compound & space group & case & method & remark & result & experiment \\
\hline
MgCa$_{2}$O$_{3}$ & Immm, #71 & at 4.5 GPa & DFT-r2SCAN & - & cell length a 3.201 Å; lattice parameter b 4.621 Å; unit cell dimension c 9.692 Å; crystal density 3.532 g/cm3; mean NN distance 2.220 Å; shortest O–neighbor distance in the first coordination shell 2.169 Å & - \\
hexagonal Al$_{4}$SiC$_{4}$ & - & -1.5% biaxial strain in the (0001) plane & DFT-HSE06 & - & cell length a 3.221 Å; unit cell dimension c 21.76 Å; crystal density 3.126 g/cm3; mean NN distance 1.925 Å; shortest C–neighbor distance in the first coordination shell 1.860 Å; longest C bond length in the first coordination shell 2.120 Å & unstrained Al4SiC4 (hexagonal, P63mc): density 3.03 g/cm³; unstrained Al4SiC4 (hexagonal wurtzite-type Al4SiC4, P63mc): a = 3.281, c = 21.704 Å (single crystal, XRD and TEM) \\
ordered SnS$_{1.5}$Te$_{0.5}$ & C2/m, #12 & - & r2SCAN+D3(BJ) & doubtful: two programs disagree under rVV10 & cell length a 16.06 Å & - \\
HfZrS3Te & Cm & +0.75% biaxial strain in the (100) plane & r2SCAN+D3(BJ) & - & cell length a 14.10 Å; lattice parameter b 3.762 Å; unit cell dimension c 6.491 Å; crystal density 5.361 g/cm3; mean NN distance 2.599 Å; shortest S–neighbor distance in the first coordination shell 2.522 Å & - \\
KLaTe2 & R-3m & - & DFT-PBEsol & - & cell length a 4.644 Å; unit cell dimension c 24.20 Å; crystal density 4.775 g/cm3; mean NN distance 3.283 Å; average nearest-neighbor distance around La (CN = 6) 3.206 Å & a = 4.666, c = 24.411 Å (diffraction) \\
PdPtTi$_{2}$Si$_{2}$ & Pmn2$_{1}$, #31 & - & DFT-r2SCAN & - & cell length a 3.785 Å; lattice parameter b 6.346 Å; unit cell dimension c 7.366 Å; crystal density 8.510 g/cm3; mean NN distance 2.479 Å & - \\
AlB$_{5}$N$_{6}$ & P3m1, #156 & - & DFT-r2SCAN & - & cell length a 2.645 Å; unit cell dimension c 13.14 Å; crystal density 3.442 g/cm3; mean NN distance 1.576 Å; shortest B–neighbor distance in the first coordination shell 1.529 Å; longest B bond length in the first coordination shell 1.618 Å & - \\
RuLa$_{2}$C & Immm, #71 & - & DFT-PBEsol & - & cell length a 3.719 Å; lattice parameter b 3.888 Å; unit cell dimension c 14.16 Å; crystal density 6.342 g/cm3; mean NN distance 2.241 Å & - \\
zinc-blende AlAs & F-43m & - & DFT-r2SCAN & - & cell length a 5.678 Å; crystal density 3.698 g/cm3; mean NN distance 2.459 Å; closest interatomic contact involving aluminum 2.459 Å & a = 5.66 Å (zincblende, 291 K), density 3.76 g/cm³ (cubic, 300 K) \\
VMgO$_{3}$ & Cmcm, #63 & - & DFT-r2SCAN & - & cell length a 5.252 Å; lattice parameter b 10.10 Å; unit cell dimension c 5.226 Å; crystal density 2.953 g/cm3; mean NN distance 1.823 Å & - \\
AlAg$_{8}$ & I4/mmm, #139 & +3% biaxial strain in the (110) plane & DFT-r2SCAN & - & cell length a 8.572 Å; unit cell dimension c 4.226 Å; crystal density 9.547 g/cm3; mean NN distance 2.822 Å; shortest Al–neighbor distance in the first coordination shell 2.828 Å; longest Al bond length in the first coordination shell 2.969 Å & - \\
SnTiNb$_{2}$S$_{8}$ & P-1, #2 & - & r2SCAN+D3(BJ) & - & cell length a 6.732 Å; lattice parameter b 6.762 Å; unit cell dimension c 7.027 Å; crystal density 4.064 g/cm3; mean NN distance 2.465 Å; shortest S–neighbor distance in the first coordination shell 2.439 Å & - \\
RuTi$_{3}$ & Immm, #71 & +1% biaxial strain in the (001) plane & DFT-r2SCAN & - & cell length a 3.130 Å; lattice parameter b 4.529 Å; unit cell dimension c 8.954 Å; crystal density 6.401 g/cm3; mean NN distance 2.615 Å; shortest Ti–neighbor distance in the first coordination shell 2.569 Å & - \\
O1-NiO$_{2}$ & P-3m1, #164 & +0.75% uniaxial strain along [1-100] & r2SCAN+D3(BJ) & - & cell length a 2.795 Å; unit cell dimension c 4.339 Å; crystal density 5.154 g/cm3; mean NN distance 1.862 Å; shortest O–neighbor distance in the first coordination shell 1.862 Å; longest O bond length in the first coordination shell 1.867 Å & - \\
PbSnTe2 & R3m & +2.4% uniaxial strain along [1-100] & DFT-HSE06 & - & cell length a 4.517 Å; unit cell dimension c 24.35 Å; crystal density 6.840 g/cm3; mean NN distance 3.060 Å; shortest Te–neighbor distance in the first coordination shell 3.026 Å; longest Te bond length in the first coordination shell 3.400 Å & - \\
Ag$_{5}$YBa$_{2}$S$_{6}$ & C2/m, #12 & -0.5% biaxial strain in the (010) plane & DFT-PBEsol & - & cell length a 13.63 Å; lattice parameter b 4.152 Å; unit cell dimension c 10.91 Å; crystal density 5.908 g/cm3; mean NN distance 2.588 Å; shortest S–neighbor distance in the first coordination shell 2.368 Å & Ag5YBa2S6 (C2/m): a = 14.02, b = 4.18, c = 11.28 Å (295 K, Weissenberg X-ray photography, on the paper's own axes) \\
AuAgBr$_{2}$Cl$_{2}$ & P-1, #2 & -1.5% biaxial strain in the (001) plane & r2SCAN+D3(BJ) & - & cell length a 4.052 Å; lattice parameter b 6.595 Å; unit cell dimension c 12.21 Å; crystal density 5.775 g/cm3; mean NN distance 2.426 Å; shortest Au–neighbor distance in the first coordination shell 2.314 Å & - \\
Zr$_{2}$Cu & C2/m, #12 & - & DFT-r2SCAN & - & cell length a 10.63 Å; lattice parameter b 3.264 Å; unit cell dimension c 8.143 Å; crystal density 6.989 g/cm3; mean NN distance 2.651 Å; lattice parameter β (conventional cell) 124.1 deg & - \\
Ca$_{3}$S$_{2}$Se & P-3m1, #164 & - & DFT-r2SCAN & - & cell length a 4.088 Å; unit cell dimension c 10.02 Å; crystal density 3.014 g/cm3; mean NN distance 2.880 Å; shortest Se–neighbor distance in the first coordination shell 2.938 Å; longest Se bond length in the first coordination shell 2.938 Å & - \\
SrSi2-type BaSi$_{2}$ & - & - & DFT-HSE06 & - & cell length a 6.717 Å; crystal density 4.242 g/cm3; mean NN distance 2.756 Å; shortest Ba–neighbor distance in the first coordination shell 3.379 Å; longest Ba bond length in the first coordination shell 3.413 Å & a = 6.715 Å; BaSi2 (orthorhombic BaSi2 type, Pnma): density 3.54 g/cm³ \\
Bi$_{2}$BeCs$_{4}$ & R-3m, #166 & - & DFT-HSE06 & - & cell length a 6.568 Å; unit cell dimension c 29.98 Å; crystal density 4.264 g/cm3; mean NN distance 3.239 Å; average nearest-neighbor distance around Cs (CN = 11) 4.296 Å & - \\
delafossite AlAgO$_{2}$ & R-3m, #166 & +0.75% biaxial strain in the (10-10) plane & DFT-r2SCAN & - & cell length a 2.877 Å; unit cell dimension c 18.52 Å; crystal density 6.227 g/cm3; mean NN distance 1.967 Å; shortest Ag–neighbor distance in the first coordination shell 2.127 Å; longest Ag bond length in the first coordination shell 2.127 Å & unstrained AlAgO2 (R-3m): a = 2.89, c = 18.27 Å \\
Ga2TeSSe & Cc & - & DFT-r2SCAN & - & cell length a 10.46 Å; lattice parameter b 9.819 Å; unit cell dimension c 7.278 Å; crystal density 4.328 g/cm3; mean NN distance 2.389 Å; lattice parameter β (conventional cell) 129.1 deg & - \\
Al5Sb3As2 & Cm & +2.25% biaxial strain in the (001) plane & DFT-HSE06 & - & cell length a 14.30 Å; lattice parameter b 4.320 Å; unit cell dimension c 10.34 Å; crystal density 3.946 g/cm3; mean NN distance 2.568 Å; shortest Al–neighbor distance in the first coordination shell 2.481 Å & - \\